compound & space group & method & volume [Å^3/atom] & experiment \\
\hline
C15 Pt$_2$Ce & - & r2SCAN & 19.5 & - \\
defect chalcopyrite In$_2$ZnTe$_4$ & - & PBE0 & 34.3 & - \\
antiferroelectric orthorhombic NbNaO$_3$ & Pbcm, orthorhombic & r2SCAN & 11.8 & volume = 11.92 Å³/atom (diffraction) \\
L12 Rh$_3$Ta & Pm$\bar{3}$m, cubic & B3LYP & 14.9 & volume = 14.38 Å³/atom (diffraction) \\